| Formula | Symmetry | System | Functional | Remark | Result | experiment |
|---|---|---|---|---|---|---|
| Sr4In5La | P4/mmm | - | optB88-vdW | - | density of states within about 0.2 eV of the Fermi level 0.622 states/eV per atom | - |
| Hf3Mn2Co2 | C2/m | - | PBEsol | - | volume 15.9 Å³/atom | - |
| Si2HCl5 | P21/c | - | LDA | - | hole mass (harmonic mean over directions) 3.266 m_e | - |
| MgIrRuFeC | Pmmm | - | MACE-MPA-0 (machine-learned potential) | not the ground state | bulk modulus 193 GPa | - |
| W2Au | I4/mmm | - | OFR2 | doubtful: it includes the strain energy of another functional's geometry | formation energy 0.41 eV/atom | - |
| BAl2N2As | P3m1 | - | PET-OMAD-S (machine-learned potential) | - | shear modulus (Hill average) 99.34 GPa; Young's modulus (Hill average) 247.2 GPa; elastic constant C11 321.0 GPa; elastic constant C12 97.39 GPa; elastic constant C13 71.33 GPa; elastic constant C33 327.9 GPa | - |
| La2Ni3ZnSb4 | P-4m2 | +0.5% uniaxial strain along [110] | PBEsol | - | lattice constant a 4.521 Å; lattice constant c 9.973 Å; density 8.197 g/cm³; mean distance to the nearest neighbour 2.695 Å; shortest distance from Sb to its first shell of neighbours 2.478 Å; longest distance from Sb to its first shell of neighbours 2.631 Å | - |
| AcLaTl2Te3Se | P1 | - | PET-OMat-S (machine-learned potential) | - | transverse speed of sound in a polycrystal 1.485 km/s; elastic Debye temperature 145.4 K | - |
| lithium orthoantimonate | I4/mmm | - | M11 | - | calculated smallest direct gap 9.498 eV | - |
| MgCdZn4Te6 | P3m1 | - | PET-OMat-S+D3(BJ) (machine-learned potential) | - | volume 30.0 Å³/atom | - |
| La2Cu2O5 | Pbam | - | r2SCAN | - | longest distance from Cu to its first shell of neighbours 1.947 Å | - |
| beta-manganese monoboride | - | -1.5% [010] uniaxial strain | optPBE-vdW | - | magnetic moment 0.87 μB/atom | MnB (Pnma): net moment 0.92 μB/atom (at 10 K, by vibrating-sample magnetometry, on a single crystal) |
| Pb2SeTe | Cm | - | LDA | - | formation energy -0.37 eV/atom | - |
| neptunium tetrabromide | I41/amd | biaxial ε_∥ = +0.75%, (100) plane | HSE06 | - | largest spin moment on one atom 3.183 μB | - |
| GeIBr2 | C2/m | - | GLLB-SC | - | hole mass (harmonic mean over directions) 2.288 m_e | - |
| Li3GaN2 | Ia-3 | -3% biaxial strain in the (110) plane, other dimensions held | r2SCAN | - | mean distance to the nearest neighbour 1.978 Å; shortest distance from Li to its first shell of neighbours 1.990 Å; longest distance from Li to its first shell of neighbours 2.498 Å | - |
| ScMn2In4 | I4/mmm | - | PBEsol | without LO-TO splitting | highest zone-center phonon 214 cm-1 | - |
| Ce2CN2O2 | P-3m1 | - | mTASK | - | largest spin moment on one atom 0.964 μB | - |
| WMnAs | P4/nmm | - | PET-OMat-S (machine-learned potential) | not the ground state | formation energy 0.10 eV/atom | - |
| SrHfGe2O6 | F-43m | - | TASK | doubtful | electron effective mass 0.40 m_e | - |
| Ag12Al5In | P-62m | - | GAM | - | density of states within about 0.4 eV of the Fermi level 0.282 states/eV per atom | - |
| ordered PbS0.5Te0.5 | Pmc21 | - | PBEsol | - | volume 31.6 Å³/atom | - |
| HfZrTaO6 | I4mm | - | optB88-vdW | - | density of states within about 0.2 eV of the Fermi level 0.548 states/eV per atom | - |
| Hf2TiRu | P4/mmm | biaxial ε_∥ = -1.5%, (001) plane | TPSS | - | density of states within about 0.2 eV of the Fermi level 1.188 states/eV per atom; mean Fermi velocity 3.051 10⁵ m/s; mean in-plane stress, positive in tension -3.417 GPa | - |